DFT results

BaHg2In2 (space group I4/mmm) | r²SCAN | mean atomic volume: 29 Å3/atom
LiRh2P2 (space group I4/mmm) | r²SCAN | mean atomic volume: 15 Å3/atom
Fe3GeN (space group I4/mcm) | r²SCAN | mass density: 7.53 g/cm^3 | energy relative to competing phases: 124 meV/atom | E_coh per atom: 4.51 eV per atom | DOS at the Fermi level: 0.56 per eV per atom
CoNiGa2 (space group P4/mmm) | r²SCAN | heat of formation: -0.3 eV per atom
(Cl2O)(Cl2)2·H2O (space group P21) | r2SCAN+D4 | net spin moment: 0.0 μB per atom
RhAl2 (space group I4/mmm) | r²SCAN | heat of formation: -0.8 eV per atom
LiFePdF6 (space group R3) | r2SCAN+U | net spin moment: 0.3 μB per atom
cubic Laves phase SrPd2 (space group Fd-3m) | r²SCAN | net spin moment: 0.0 μB per atom
LaCo2Al9 (space group P6/mmm) | r²SCAN | net spin moment: 0.0 μB per atom
Bi2Ge7Te10 (space group R-3m) | HSE06 | calculated energy band gap: 0.7 eV
Pb2TiGeO6 (space group P4mm) | r2SCANh | mean atomic volume: 13 Å3/atom
Ir3TeI3Br4 (space group P3m1) | r²SCAN | mass density: 7.03 g/cm^3 | energy relative to competing phases: 28 meV/atom | E_coh per atom: 3.28 eV per atom
LiTlMnF6 (space group P312) | r2SCAN+U | heat of formation: -2.6 eV per atom
zirconium tin carbide MAX phase (space group P63/mmc) | r²SCAN | net spin moment: 0.0 μB per atom
Rb5K5Cd3O8 (space group Cm) | r²SCAN | mean atomic volume: 21 Å3/atom
RbVCl3 (space group P63/mmc) | PBEsol | frontier d-electron bandwidth W: 3.20 eV | dominant hopping parameter t for the frontier d bands: 0.638 eV | spread of the on-site energies of the frontier d orbitals: 1.25 eV
CaAu2F12 (space group P-4m2) | HSE06 | calculated energy band gap: 3.8 eV
BaY4Sb12 (space group Im-3) | r²SCAN | heat of formation: -0.5 eV per atom
Ba2Fe4Cr2O11 (space group R3) | r2SCAN+U | heat of formation: -2.2 eV per atom
Sr3FeO5 (space group Immm) | r2SCAN+U+rVV10 | mean atomic volume: 14 Å3/atom
AgFe5O8 (space group R-3m) | r2SCAN+U | highest magnetic moment on any atom: 3.95 μ_B | spontaneous magnetization: 0.37 T | min(E_non-FM) − EFM: -211 meV per magnetic atom
lutetium oxyfluoride (space group R-3m) | G0W0 from r2SCAN, before the exciton | calculated QP gap Eg (G₀W₀, no e–h interaction): 7.69 eV
Li4PbS3 (space group R-3m) | r²SCAN | mean atomic volume: 18 Å3/atom
Fr2TaOF5 (space group I4mm) | DD-r2SCANH with spin-orbit coupling | DD-r2SCANH minimum direct gap minus fundamental gap: 0.02 eV
CeRu4B4 (space group P42/n) | r²SCAN | mass density: 8.74 g/cm^3 | energy relative to competing phases: 14 meV/atom | E_coh per atom: 6.54 eV per atom | DOS at the Fermi level: 0.18 per eV per atom
KPt2IrS6 (space group C2/m) | r²SCAN | net spin moment: 0.0 μB per atom
GdRh3B2 (space group P6/mmm) | r²SCAN | highest magnetic moment on any atom: 7.18 μ_B | spontaneous magnetization: 1.08 T | unsigned degree of spin polarisation at EF: 9 % | min(E_non-FM) − EFM: 8 meV per magnetic atom; vs measured: saturation moment per atom 1.283 μB
TlMgPS4 (space group I222), gap: HSE06, wavelength: 589, thickness: 500 | an independent-particle absorption spectrum (r2SCAN+rVV10, shifted to HSE06's gap) | calculated absorption onset offset E_onset − Eg: 0.27 eV | variation of the optical absorption onset with polarisation: 0.15 eV | linear absorption coefficient at a wavelength of 589 nm: 0.00 per μm | maximum theoretical power conversion efficiency (PCE) of a solar absorber layer 500 nm thick: 0.1 % | RI at 589 nm: 2.32 | 589 nm birefringence: 0.042
molybdenum sesquisulfide (space group P21/m) | r2SCAN+rVV10 | heat of formation: -0.8 eV per atom; vs measured: formation enthalpy -387 kJ/mol, or -0.802 eV/atom (298 K)
Ni5Sb (space group R32) | r²SCAN | mean atomic volume: 12 Å3/atom
NaScZr2Se6 (space group P-31m) | r2SCAN+rVV10 | mean atomic volume: 27 Å3/atom
LaBi2O4I (space group P4/mmm) | r2SCAN+rVV10 | mean atomic volume: 19 Å3/atom; vs measured: volume 19.32 Å³/atom (diffraction)